First-principles data

Task: estimate the r²SCAN+rVV10 result for O5 Si2 Zn1 in No. 4.
Answer: atomic volume 12.9 Å^3/atom

Q: What does r²SCAN give for Mg1 Nb2 O6 in No. 60?
A: The atomic volume is 11.3 Å^3/atom.
Measurements on it find a volume of 11.31 Å³/atom (diffraction).

Task: estimate the r²SCAN+rVV10 result for ScAlP in P4/nmm.
Answer: atomic volume 17.2 Å^3/atom

Task: estimate the HSE06+D3 result for CoIr2S5 in P21/m.
Answer: atomic volume 17.2 Å^3/atom

Task: estimate the r²SCAN result for YGa3Ge in I4/mmm.
Answer: atomic volume 19.6 Å^3/atom

Task: estimate the r²SCAN result for Ge1 H4 K4 N2 O3 in No. 14.
Answer: atomic volume 14.6 Å^3/atom

Q: What does r²SCAN give for Co1 P2 in No. 205?
A: The atomic volume is 13.2 Å^3/atom.

Task: estimate the r²SCAN result for B2 Nb7 in No. 139.
Answer: atomic volume 15.5 Å^3/atom

Q: What does r²SCAN+rVV10 give for Cu1 Mn1 P2 Zn1 in No. 1?
A: The atomic volume is 14.3 Å^3/atom.

Q: What does r²SCAN give for Bi1 Gd1 O3 in No. 148?
A: The atomic volume is 15.9 Å^3/atom.

Q: What does r²SCAN+U give for Fe10 O30 V9 in No. 1?
A: The atomic volume is 10.2 Å^3/atom.

Q: What does r²SCAN give for As4 Ba1 Pd1 Ti2 in No. 57?
A: The atomic volume is 22.0 Å^3/atom.

Task: estimate the r²SCAN+rVV10 result for Bi1 Ge1 Te3 in No. 160.
Answer: atomic volume 30.8 Å^3/atom

Task: estimate the r²SCAN result for Al1 In3 Pt2 in No. 72.
Answer: atomic volume 20.7 Å^3/atom

Task: estimate the r²SCAN+rVV10 result for CuSeS3 in P212121.
Answer: atomic volume 20.9 Å^3/atom

Q: What does r²SCAN give for Cu1 Ga2 N5 Si2 in No. 1?
A: The atomic volume is 10.4 Å^3/atom.

Task: estimate the r²SCAN result for Fe1 Ru1 Si1 Tc1 in No. 216.
Answer: atomic volume 12.7 Å^3/atom

Q: What does r²SCAN give for Fe1 Ni2 Re1 in No. 59?
A: The atomic volume is 12.1 Å^3/atom.

Task: estimate the r²SCAN+U result for Co3AuO6 in P21/c (no spin).
Answer: atomic volume 9.4 Å^3/atom

Task: estimate the r²SCAN result for MnSiO4 in I41md.
Answer: atomic volume 8.5 Å^3/atom

Task: estimate the r²SCAN result for Ba1 Fe1 Mn1 S4 in No. 12.
Answer: atomic volume 24.6 Å^3/atom

Q: What does r²SCAN+rVV10 give for Ir1 Sb1 Sc1 Te5 in No. 12?
A: The atomic volume is 28.8 Å^3/atom.

Task: estimate the r²SCAN result for Fe1 Ni1 Si1 in No. 216.
Answer: atomic volume 13.4 Å^3/atom

Q: What does r²SCAN+U give for Ni2 O4 Pt1 in No. 91?
A: The atomic volume is 10.9 Å^3/atom.